First-principles data

Within r2SCAN, Pd5SeZn in P4/mmm is found to have an average volume per atom of 15.6 Å^3/atom.

I4LiMgRb in I222 was studied in r2SCAN, where its average volume per atom equals 42.5 Å^3/atom.

Y2InGe2 in P4/mbm was studied in r2SCAN, where its average volume per atom equals 22.8 Å^3/atom.

chalcopyrite lithium aluminum telluride was studied in r2SCANh, where its average volume per atom equals 30.0 Å^3/atom.

Within r2SCAN+rVV10, Br2Pt2S in Pmmm is found to have an average volume per atom of 22.9 Å^3/atom.

BCsO6Si2 in Pm was studied in r2SCAN, where its average volume per atom equals 14.1 Å^3/atom. Experiment gives BCsO6Si2 (I41/acd) a volume of 13.66 Å³/atom (diffraction).

B2CoF2O3 in Cmc21 was studied in r2SCAN+rVV10, where its average volume per atom equals 9.6 Å^3/atom.

rubidium beryllium phosphate in Pna21 was studied in PBE0, where its average volume per atom equals 13.4 Å^3/atom.

CeIr2Sn2 in P4/nmm was studied in r2SCAN, where its average volume per atom equals 21.6 Å^3/atom. Experimentally, it has a volume of 20.33 Å³/atom (diffraction).

SrI2 in C2/m was studied in r2SCAN+rVV10, where its average volume per atom equals 55.7 Å^3/atom. Experimentally, SrI2 (Pbca) has a volume of 41.45 Å³/atom (diffraction).

Within r2SCAN, CoSiY in P4/nmm (non-spin-polarized) is found to have an average volume per atom of 17.5 Å^3/atom.

BCsO4Si in Pna21 was studied in r2SCAN0, where its average volume per atom equals 13.2 Å^3/atom.

CaFe11O16 in Cm was studied in r2SCAN+U, where its average volume per atom equals 11.3 Å^3/atom.

Within r2SCAN, thallium oxychloride in P4/nmm is found to have an average volume per atom of 17.2 Å^3/atom.

Within r2SCAN+rVV10, BrInO3Pb2 in P2221 is found to have an average volume per atom of 19.0 Å^3/atom.

Within r2SCAN+U+rVV10, NaAg4Mn2Cl12 in P-1 is found to have an average volume per atom of 23.2 Å^3/atom.

F9H3MgSi in R3 was studied in r2SCAN, where its average volume per atom equals 10.4 Å^3/atom.

Within r2SCAN+rVV10, AgCsMg2Te3 in P42/mmc is found to have an average volume per atom of 35.6 Å^3/atom.

Within r2SCAN, CaPRh in I41md is found to have an average volume per atom of 19.0 Å^3/atom.

aluminium phosphate in I-4 was studied in r2SCAN, where its average volume per atom equals 19.9 Å^3/atom. As measured, AlPO4 (P3221) has a volume of 12.88 Å³/atom (298 K, diffraction).

F5MnNa2 in P4/m was studied in r2SCAN+U, where its average volume per atom equals 15.4 Å^3/atom.

Within r2SCAN, Na2SrP4O12 in I-4 is found to have an average volume per atom of 13.5 Å^3/atom. As measured, Na2SrP4O12 (P4/nbm) has a volume of 12.74 Å³/atom (diffraction).

FeO8SbV2 in P1 was studied in r2SCAN+U, where its average volume per atom equals 10.4 Å^3/atom.

Within PBEsol, Sc3Fe2Si3 in Cmcm is found to have an average volume per atom of 15.3 Å^3/atom.